Calculated properties

When RbNb6Se8 (P-3) is calculated with r2SCAN+rVV10, the incompressibility is 90 GPa. When δ-strontium metasilicate is calculated with r²SCAN, the incompressibility is 74 GPa. In experiments on SrSiO3 (Pm-3m), the bulk modulus is 211 GPa (diamond-anvil cell P-V data). When hexagonal SrIr3B2 (#191) is calculated with r²SCAN, the magnetic moment is 0.00 μ_B/atom. When Mo2BeB (Amm2) is calculated with r²SCAN, the calculated density is 8.13 g/cm^3, the E_hull (compound itself excluded from the hull) is -32 meV/atom, the cohesive energy per atom is 5.74 eV per atom and the electronic DOS g(EF) is 0.42 per eV per atom. When CuSb (P63/mmc) is calculated with r²SCAN, the rms electron velocity at the Fermi level is 9.90 10⁵ m/s, the Drude plasma frequency for E ∥ a is 7.51 eV, the ħω_p,b is 7.51 eV and the ωp,c is 7.94 eV. We ran r²SCAN on tetragonal TiSnO4 (#109) and found that its calculated energy gap is 2.18 eV. When orthorhombic TiNbMo (#42) is calculated with r²SCAN, the calculated density is 7.81 g/cm^3, the E_hull (compound itself excluded from the hull) is 71 meV/atom and the electronic DOS g(EF) is 1.19 per eV per atom. When rhombohedral YInTe3 (#160) is calculated with r²SCAN, the calculated density is 5.34 g/cm^3, the E_hull (compound itself excluded from the hull) is 19 meV/atom and the cohesive energy per atom is 3.72 eV per atom. When the (102) facet of orthorhombic HfTiAs (#62) is calculated with r²SCAN, the γ_surf is 2.01 J m⁻². When a thallium dopant on a magnesium site (Tl_{Mg}) in cubic ordered Mg0.25Zn0.75S (#215) is calculated with r2SCAN, against HSE06's band edges, the donor level below the CBM is 1.24 eV, the acceptor level above the VBM is 2.82 eV and the depth of the defect's deepest level from the nearer band edge is 1.24 eV. We ran r²SCAN on hexagonal Rh2Bi3 (#194) and found that its E_form is -0.11 eV per atom. We ran r2SCAN+rVV10 on stannite-type Cu2CdSnTe4 and found that its electron DOS mass is 0.29 m₀, its valence-band DOS effective mass is 1.35 m₀, its minimum energy separation to the next conduction band for states near the CBM is 1.50 eV, its electron effective mass in the lightest direction is 0.17 m₀, its m*e along the heaviest axis is 0.20 m₀ and its energy separation between the CBM and the opposite-spin conduction band edge is 0.00 eV. We ran r2SCAN+rVV10 on the (150) facet of orthorhombic Mo3N2 (#71) and found that its γ_surf is 2.31 J m⁻². We ran r2SCAN+rVV10 on a neutral tellurium vacancy (V_{Te}) in tetragonal MgMnTe2 (#115) (Te-rich limit) and found that its E_form is 3.89 eV. When monoclinic Cu2CdGeTe2S2 (#5) is calculated with HSE06, the average volume per atom is 24.2 Å³ per atom. When orthorhombic ordered Mg0.5Cd0.5Se (#33) is calculated with G0W0@r2SCAN (with r2SCAN's spin-orbit coupling added), the calculated Eg,dir − Eg (G0W0+SOC) is 0.00 eV. When the (111) facet of orthorhombic PrSnGe (#63) is calculated with RPBE, the RPBE-calculated nitrogen adsorption energy ΔE_N* is 0.18 eV. When orthorhombic thallium calcium bromide (TlCaBr3) (#63) is calculated with r2SCAN+rVV10, the E_form is -1.78 eV per atom. We ran PBEsol on the (100) facet of monoclinic Sr3MgZr4(AsO4)8 (#8) and found that its γ_surf is 0.48 J m⁻². When beta-yttrium disilicate (#12) is calculated with r²SCAN, the rigidity modulus is 62 GPa and the elastic modulus (E) is 164 GPa. When Y2Si2O7 (C2/m) is measured, the shear modulus is 65 GPa and the Young's modulus is 170 GPa. When La2Si3O9 (P63/m) is calculated with an estimate of Ce³⁺'s light (r2SCAN+U ΔSCF and a learned potential's force constants), the estimated Stokes shift of the Ce³⁺ emission is 0.60 eV and the predicted full width at half maximum of each of the two Ce³⁺ emission sub-bands at 300 K is 334 meV. When tetragonal SrZnAsF (#129) is calculated with HSE06, the calculated energy gap is 1.49 eV. We ran r2SCAN+rVV10 on LaB2O4Cl (P-1) and found that its average volume per atom is 13.3 Å³ per atom. Experimentally, LaB2O4Cl (P-1) has a volume of 13.53 Å³/atom (diffraction). When the (100) facet of tetragonal SmNi4Sn2 (#140) is calculated with RPBE (remark: on (100), C next to Sm, H to Ni), the RPBE dissociative adsorption energy of CH4 (adjacent fragments) is -0.07 eV.